O13 Ta6 (C2/m) by SevenNet-0 (machine-learned potential) (remark: without LO-TO splitting) -> highest optical phonon frequency at Γ 776 cm⁻¹
Al2NP (P-6m2) by DFT-LDA (remark: without LO-TO splitting) -> highest optical phonon frequency at Γ 759 cm⁻¹
Br1 Fe1 Ni1 P1, 2D sheet by DFT (PBEsol) (remark: without LO-TO splitting) -> highest optical phonon frequency at Γ 438 cm⁻¹
Ge1 Si3 (Pmn21), (001) plane strained biaxially by +0.75% by DFT-LDA (remark: without LO-TO splitting) -> highest optical phonon frequency at Γ 498 cm⁻¹; vs expt.: Si0.75Ge0.25 (diamond-type random alloy, Fd-3m): highest zone-centre phonon 502 cm⁻¹ (film, 300 K, Raman scattering)
Au1 Ni2 Sn1 (F-43m) by WC (remark: without LO-TO splitting) -> highest optical phonon frequency at Γ 196 cm⁻¹
ZnAl2O4 spinel (Fd-3m) by revPBE (remark: without LO-TO splitting) -> highest optical phonon frequency at Γ 728 cm⁻¹; vs expt.: highest zone-centre phonon 758 cm⁻¹ (single crystal, Raman)
As2 Bi1 Mg3 P1 (P-6m2), at 1 GPa by DFT (PBEsol) (remark: without LO-TO splitting) -> highest optical phonon frequency at Γ 421 cm⁻¹
cubic perovskite sodium magnesium fluoride by DFT (PBE) (remark: without LO-TO splitting) -> highest optical phonon frequency at Γ 520 cm⁻¹
Ru3 Sb1 (Pmmn) by MACE-MPA-0 (machine-learned potential) (remark: without LO-TO splitting) -> highest optical phonon frequency at Γ 173 cm⁻¹
niobium digermanide (NbGe2) (Pnma) by MACE-MPA-0 (machine-learned potential) (remark: without LO-TO splitting) -> highest optical phonon frequency at Γ 279 cm⁻¹
Al2 In1 N6 Sc3 (P3m1) by PET-OMAD-S (machine-learned potential) (remark: without LO-TO splitting) -> highest optical phonon frequency at Γ 748 cm⁻¹
Mo1 S2 Te2 W1 (P-6m2), -0.5% [0001] uniaxial strain by PET-OMAD-S+D3(BJ) (machine-learned potential) (remark: without LO-TO splitting) -> highest optical phonon frequency at Γ 426 cm⁻¹
α-lithium oxide, (110) plane strained biaxially by +1.2% by WC (remark: without LO-TO splitting) -> highest optical phonon frequency at Γ 526 cm⁻¹; vs expt.: unstrained Li2O (antifluorite, Fm-3m): highest zone-centre phonon 520 cm⁻¹ (powder, Raman spectroscopy)
NbW2Ta (P4mm) by DFT (PBEsol) (remark: without LO-TO splitting) -> highest optical phonon frequency at Γ 246 cm⁻¹
K1 Na1 Te1 (Pnma), keeping the KNaSe lattice by DFT (PBEsol) (remark: without LO-TO splitting) -> highest optical phonon frequency at Γ 225 cm⁻¹
marcasite-type ruthenium ditelluride by DFT (PBEsol) (remark: without LO-TO splitting) -> highest optical phonon frequency at Γ 243 cm⁻¹; vs expt.: RuTe2 (Pa-3): highest zone-centre phonon 247 cm⁻¹ (single crystal, 80 K, far-infrared reflectance peak)